Formula; Space group; Functional; Result; measured
2H-GaAs; -; PBEsol; "polycrystalline shear modulus in the Voigt-Reuss-Hill approximation 41.04 GPa; Hill-averaged Young's modulus 103.1 GPa; energy relative to zinc blende 11.19 meV per atom; Poisson's ratio (Hill) 0.257; empirically estimated Vickers hardness 6.197 GPa"; GaAs (F-43m): shear modulus 46.6 GPa, Young's modulus 117 GPa, Poisson's ratio 0.24, Knoop hardness 750 kgf/mm² (300 K)
TaNb3N4; C2/m; MACE-MPA-0 (machine-learned potential); "polycrystalline shear modulus in the Voigt-Reuss-Hill approximation 79.63 GPa; Hill-averaged Young's modulus 217.8 GPa"; -